{"compound": "Sm2Ti2O5S2", "space_group": "I4/mmm", "method": "revTPSS", "remark": "4f levels left out", "theoretical least direct gap [eV]": 0.92, "lab value": "band gap 2.13 eV"}
{"compound": "carlinite (Tl2S)", "system": "r2SCAN+rVV10 optimized structure", "method": "G0W0 from r2SCAN, plus r2SCAN's shift by spin-orbit coupling", "theoretical least direct gap [eV]": 1.55, "lab value": "band gap 1.12 eV (anti-CdI2-type superstructure, optical absorption)"}
{"compound": "monoclinic Na2In2GeS6", "space_group": "Cc, no. 9", "system": "r2SCAN+rVV10 optimized structure", "method": "an optimally tuned hybrid with spin-orbit coupling", "theoretical least direct gap [eV]": 4.22, "lab value": "band gap 3.17 eV (powder, 298 K, UV-vis diffuse reflectance)"}
{"compound": "tetragonal ZnBr2", "space_group": "I41/acd, no. 142", "method": "HSE06", "remark": "it relaxed far from the starting structure", "theoretical least direct gap [eV]": 4.86}
{"compound": "cubic Ba2ZnWO6", "space_group": "Fm-3m, no. 225", "method": "LAK", "theoretical least direct gap [eV]": 3.66}
{"compound": "wurtzite-derived Zn2PN3", "method": "HSE06", "theoretical least direct gap [eV]": 4.97}
{"compound": "Na2CdSnS4", "space_group": "C2", "system": "on the r2SCAN+rVV10 structure", "method": "G0W0 from HSE06", "theoretical least direct gap [eV]": 3.82}
{"compound": "tetragonal Sr2CuO2Cl2", "space_group": "I4/mmm, no. 139", "method": "HSE06+D3", "theoretical least direct gap [eV]": 3.60}
{"compound": "NaCl-type CsF", "method": "vdW-DF3-opt2", "theoretical least direct gap [eV]": 5.63}
{"compound": "Bi2CdS4", "space_group": "C2/m", "system": "on the r2SCAN+rVV10 structure", "method": "evGW0", "theoretical least direct gap [eV]": 2.24}
{"compound": "Magnéli phase V4O7", "method": "PBE0", "theoretical least direct gap [eV]": 2.94, "lab value": "band gap 0.15 eV"}
{"compound": "orthorhombic ordered GaSn0.5Ge0.5S3", "space_group": "Fdd2, no. 43", "method": "SCAN", "theoretical least direct gap [eV]": 1.38}
{"compound": "rock-salt PbTe", "space_group": "Fm-3m", "system": "on the r2SCAN+rVV10 structure", "method": "HSE06 with spin-orbit coupling", "theoretical least direct gap [eV]": 0.19, "lab value": "smallest direct gap 0.32 eV (rocksalt, 300 K)"}
{"compound": "triclinic Ba6Al4(B6O13)(B6O14)(BO3)2", "space_group": "P-1, no. 2", "method": "HSE06+D3", "theoretical least direct gap [eV]": 6.40}
{"compound": "monoclinic CrCl3", "method": "SCAN", "theoretical least direct gap [eV]": 2.97, "lab value": "optical gap 3.1 eV (monoclinic layered, optical transmission)"}
{"compound": "CdI2-type CoBr2", "method": "BEEF-vdW", "theoretical least direct gap [eV]": 0.71, "lab value": "CoBr2 (P-3m1): band gap 3.0 eV (film, 1 layer, scanning tunnelling spectroscopy)"}